HISS run on MgSc₂ZrO in P4/mmm, no. 123, neutral Zr-site vacancy, 40-atom host supercell finished: density of states within about 0.4 eV of the Fermi energy = 0.517 states/eV per atom
optB88-vdW run on HfPdCu in P4/nmm, Ag substituting for Pd, 1 in 8 (remark: doubtful: it includes the strain energy of another functional's geometry) finished: substitutional energy = 1.42 eV
r2SCAN meta-GGA run on Ga₃Al₂B₃P₈ in P222, no. 16, neutral Al-on-B antisite defect (site 1 of 3), 32-atom host supercell finished: mean outward NN displacement Δr around the defect = 0.226 Å, maximum host-atom displacement = 0.228 Å
r2SCAN meta-GGA run on AgAsO₃ in R3̄, no. 148 finished: a-axis lattice constant = 4.899 Å, c-axis length = 17.20 Å
OFR2 run on Cr₃Fe in R3̄m, no. 166 finished: density of states within about 0.2 eV of the Fermi energy = 0.976 states/eV per atom, Fermi-surface average of vF = 3.506 10⁵ m/s, spin polarization around the Fermi energy = 34.14 %, maximum site-projected spin moment = 1.782 μB
DFT (PBEsol) run on YMn₂Si(112̄0) surface in R3m, no. 160, 9.6 Å thick film (remark: doubtful) finished: surface energy per unit area = 2.14 J/m²
LAK run on VPd in P4/nmm finished: density of states within about 0.4 eV of the Fermi energy = 0.934 states/eV per atom
DFT (PBEsol) run on eulytine (bismuth orthosilicate), Mo dopant on a Si site, site fraction 1/6 finished: calculated largest eigenvalue gap in the neighborhood of the Fermi level = 2.720 eV, calculated energy of the lowest unoccupied state relative to the highest occupied state = 0.723 eV [observed: undoped Bi4Si3O12 (I-43d): optical gap 4.35 eV (single crystal, transmission cut-off wavelength)]